First-principles data

TlAlF4 (I4/mcm); PBE; computed lowest direct bandgap 4.195 eV
K2NaAsCl6 (Fm-3m, no. 225); HSE06@PBE; computed lowest direct bandgap 4.247 eV
ordered MoS0.5Se1.5 (P3m1, no. 156), +1.5% equibiaxial strain in (0001); GW (G0W0@PBE); computed lowest direct bandgap 1.503 eV
B2 KI; PBE; computed lowest direct bandgap 3.687 eV; vs lab value: KI (Fm-3m): band gap = 6.3 eV
ordered InSe0.5S0.5 (P-3m1, no. 164), under biaxial strain of -4.5% in the (0001) plane, other dimensions fixed; PBE+D3(BJ); computed lowest direct bandgap 1.187 eV
zinc-blende InP (F-43m); HSE06+D3(BJ); computed lowest direct bandgap 1.212 eV; vs lab value: band gap = 1.35 eV (cubic (-43m))
Na2PtH6 (Fm-3m), +3% biaxial strain in the (001) plane; PBEsol; computed lowest direct bandgap 4.121 eV
YAlN2 (R-3m); HSE06; computed lowest direct bandgap 2.115 eV
TiSiO4 (P2), +3% uniaxial strain along [001], other dimensions held; HSE06; computed lowest direct bandgap 5.694 eV
HfSi3O8 (R3m, no. 160); HSE06@PBE; computed lowest direct bandgap 6.107 eV
BiSbS3 (C2, no. 5), +3% equibiaxial strain in (001); PBEsol; computed lowest direct bandgap 1.274 eV
ordered Mg0.5Zn0.5O (P3m1, no. 156); GW (G0W0@PBE); computed lowest direct bandgap 3.056 eV; vs lab value: Mg0.5Zn0.5O (alloy, P63mc): band gap = 4.5 eV (film)
Na2GeO3 (Cmc21, no. 36); HSE06@PBE; computed lowest direct bandgap 5.143 eV
Zn2PBr (R3m, no. 160), +2% equibiaxial strain in (0001); r2SCAN+rVV10; computed lowest direct bandgap 0.281 eV
ordered Mg0.2Zn0.8O (P3m1, no. 156), P3m1 configuration, 20% heteroatomic pairs; HSE06@PBE; computed lowest direct bandgap 2.769 eV; vs lab value: Mg0.2Zn0.8O (alloy, Fm-3m): smallest direct gap = 4.73 eV (film, abstract says band gap)
SnMgO2 (Imma, no. 74), +1% equibiaxial strain in (001); HSE06; computed lowest direct bandgap 2.802 eV
CdPSe3 (R-3), +2% biaxial strain in the (0001) plane, other dimensions held; HSE06@PBE; computed lowest direct bandgap 2.149 eV
CuPt-ordered In0.5Ga0.5As (R3m, no. 160); mBJ; computed lowest direct bandgap 0.625 eV; vs lab value: In0.5Ga0.5As (alloy, F-43m): band gap = 0.72 eV (polycrystal, 300 K, direct, n = 5e16 to 2.5e18 cm-3, photoconductivity)
In2GaAlS6 (P-6m2, no. 187); HSE06@PBE; computed lowest direct bandgap 1.035 eV
Cs2NaLaCl6 (P4/mmm, no. 123), at a pressure of 4 GPa; HSE06@PBE; computed lowest direct bandgap 5.321 eV
pyrite-type CdSe2, -1% equibiaxial strain in (001); PBE; computed lowest direct bandgap 0.926 eV
ordered Cd0.2Zn0.8S (R3m, no. 160), under uniaxial strain of +2.25% in the [0001] direction; SCAN; computed lowest direct bandgap 1.966 eV; vs lab value: Cd0.2Zn0.8S (alloy, F-43m): band gap = 3.25 eV (film, 190 nm, optical absorption)
ZrSn2Si3O12 (P1, no. 1), cell parameters taken from ZrTi2Si3O12; HSE03; computed lowest direct bandgap 4.487 eV
YF3 (Pm-3m, no. 221); HSEsol; computed lowest direct bandgap 9.710 eV